First-principles data

At the r²SCAN level, A15 SbV₃ shows a volume of 14.8 Å³ per atom. As measured, it has a volume of 14.71 Å³/atom (diffraction).
At the r2SCAN+rVV10 with the gap of HSE06, with independent particles level, AlInSb₂ (P4̄m2, no. 115) shows a highest principal long-wave refractive index of 3.39 and an energy of the single oscillator that stands for its dispersion of 3.4 eV.
According to phonons at Γ and the response to a field (r2SCAN+rVV10), CuLa₃Se₇Si (P6₃, no. 173) has a static permittivity, as AMSET was given it of 14.9 and a polar phonon's effective energy of 23 meV.
At the r²SCAN level, Cu₂ErGa₂ (I4/mmm, no. 139) shows a redness a* less yellowness b* of -17.3.
At the phonons alone in r2SCAN, at 300 K level, Ni₂P₃Ti₄ (Amm2, no. 38) shows a mean free path of electrons at 300 K of 3.4 nm and a phonon-limited resistivity at 300 K of 75.75 μΩ cm.
According to r²SCAN, CGd₂I (P6₃/mmc, no. 194) has a volume of 23.6 Å³ per atom.
According to r2SCAN+U, Cu₂NiO₅Si (P1, no. 1) has a density of 4.87 g/cm³ and an energy above competing phases of 189 meV/atom.
At the HSE06 level, C₃Sc₄ (I4̄3d, no. 220) shows a volume of 13.3 Å³ per atom.
At the HSE06 level, ilmenite-type sodium metaniobate (R3̄, no. 148) shows a calculated least direct gap of 5.66 eV. As measured, NaNbO3 (Pbcm) has a smallest direct gap of 4.45 eV (295 K, spectroscopic ellipsometry).
At the r²SCAN level, HfIn₃O₆ (R3̄, no. 148) shows a density of 7.56 g/cm³, an energy above competing phases of 179 meV/atom, a cohesive energy of 5.26 eV/atom and a states at Fermi level of 0.13 per eV per atom.
According to r²SCAN, BS₃Tb (Pna2₁, no. 33) has a shear modulus of 31 GPa and a Young's modulus of 80 GPa.
According to HSE06, Al2Te5 (C2/m) has a calculated band gap of 1.36 eV.
According to r2SCAN+rVV10, the (010) surface of Hg2CdTe2S (Imm2) has an ionization energy of 5.29 eV.
At the r²SCAN level, CaIn₄Ir (1 0 2) (Pmma, no. 51) shows a surface energy of 0.96 J/m².
At the Meep, on r2SCAN+rVV10 level, Ba₃BiSn₄ (Cmc2₁, no. 36) shows a contrast of the mask's dense lines of 93.1 % and a mask's difference in best focus between two pitches of 15.0 nm.
According to r2SCAN+U, the (3 1 1) facet of CdCo₂O₄ (cadmium cobaltite) (Fd3̄m, no. 227) (spin polarization neglected) (remark: may be polar) has a surface energy of 2.03 J/m².